AlB4N5 (I-4)
functional: SevenNet-l3i5 (machine-learned potential)
cell volume per atom: 6.8 Å3/atom

orthorhombic Tl2LiAgBr2Cl2 (No. 25)
functional: PET-OMat-S (machine-learned potential)
cell volume per atom: 29.6 Å3/atom

orthorhombic B3N2As (No. 42), in the B3N2P lattice
functional: HSE06+D3(BJ)
calculated electronic band gap: 0.00 eV

monoclinic Ru2Co3Pd2 intermetallic (No. 12)
functional: DFT-PBEsol
electronic density of states near the Fermi level (within about 0.2 eV): 1.326 states/eV per atom
spin polarization near the Fermi level: -18.01 %
max. atomic spin moment ms: 1.704 μB

triclinic Y2Ag2MgGa2 intermetallic (No. 2), C2/m site ordering
functional: hybrid DFT (HSE06)
electronic density of states near the Fermi level (within about 0.4 eV): 0.445 states/eV per atom

rhombohedral TaIr3 intermetallic (No. 166)
functional: DFT-PBEsol
remark: without LO-TO splitting
highest Γ-point phonon frequency: 214 cm⁻¹

tetragonal ordered Sn0.8Ge0.2Te (No. 79)
functional: hybrid DFT (HSE06)
calculated smallest valence-to-conduction band gap at the same k-point: 0.759 eV

Fe2As2O7 (C2/m)
functional: PBE+U
lattice parameter a: 6.709 Å
lattice parameter b: 8.859 Å
c: 4.829 Å
β (conventional cell): 101.5 °

triclinic ordered Pd5Se0.5S3.5 (No. 1), +2% axial strain in the [010] direction
functional: hybrid DFT (HSE06)
electronic density of states near the Fermi level (within about 0.4 eV): 0.320 states/eV per atom

triclinic Zn3SnHg2S6 (zinc tin mercury sulfide) (No. 1)
functional: hybrid DFT (HSE06)
Debye temperature from elastic constants: 177.7 K

tetragonal Y4AuZn intermetallic (No. 123), under biaxial strain of +2.4% in the (001) plane, other dimensions fixed
functional: AM05
calculated electronic band gap: 0.00 eV

orthorhombic La2NiSb (lanthanum nickel antimonide) (No. 62), +2% axial strain in the [001] direction
functional: optB86b-vdW
electronic density of states near the Fermi level (within about 0.4 eV): 0.837 states/eV per atom

Fe3Pt2 (P-3m1)
functional: DFT (LDA)
remark: doubtful: it includes the strain energy of another functional's geometry
heat of formation: 0.31 eV per atom

monoclinic Li9Zn2 intermetallic (No. 12)
functional: MACE-MPA-0 (machine-learned potential)
lowest optical phonon frequency at Γ (imaginary shown as negative): 75.72 cm⁻¹

orthorhombic MoAs2 (molybdenum arsenide) (No. 36), under 3 GPa pressure
functional: hybrid DFT (HSE06)
calculated electronic band gap: 0.00 eV
experiment: MoAs2 (C2/m) at ambient pressure: band gap 0 eV (a metal, no gap)

trigonal Ta3CrW2C3 (tantalum chromium tungsten carbide) (No. 156), in the Ta3NbW2C3 lattice
functional: DFT (r2SCAN)
elastic stiffness constant C33: 386.6 GPa
elastic stiffness constant C44: 103.6 GPa
ν_VRH: 0.255
polycrystalline longitudinal sound velocity: 5.304 km/s
shear sound speed (polycrystalline): 3.040 km/s
Debye temperature from elastic constants: 423.7 K

Hf3AuCu2Zn3 (P-62m)
functional: DFT-PBEsol
lattice parameter a: 6.932 Å
c: 3.471 Å
ρ: 12.13 g/cm³
mean NN distance: 2.598 Å

monoclinic CsTaAs2O8 (No. 12)
functional: hybrid DFT (HSE06)
CBM effective mass: 1.05 m_0

Co7Ni3 (C2/m)
functional: DFT (r2SCAN)
heat of formation: -0.02 eV per atom

Ga2AlB2P5 (R3m)
functional: DFT-PBEsol
hole eff. mass (directional harmonic avg.): 0.354 m_0

trigonal Pd2PTe3 (No. 164)
functional: TM
cell volume per atom: 22.2 Å3/atom

rhombohedral Al6N5As (No. 146)
functional: rSCAN
hole eff. mass (directional harmonic avg.): 0.848 m_0

Zr2Nb2C3 (C2/m)
functional: SG4
remark: doubtful: it includes the strain energy of another functional's geometry
heat of formation: -0.81 eV per atom

monoclinic C6H4BrNO (No. 4)
functional: optPBE-vdW
cell volume per atom: 12.3 Å3/atom
experiment: volume 11.84 Å³/atom (100 K, diffraction)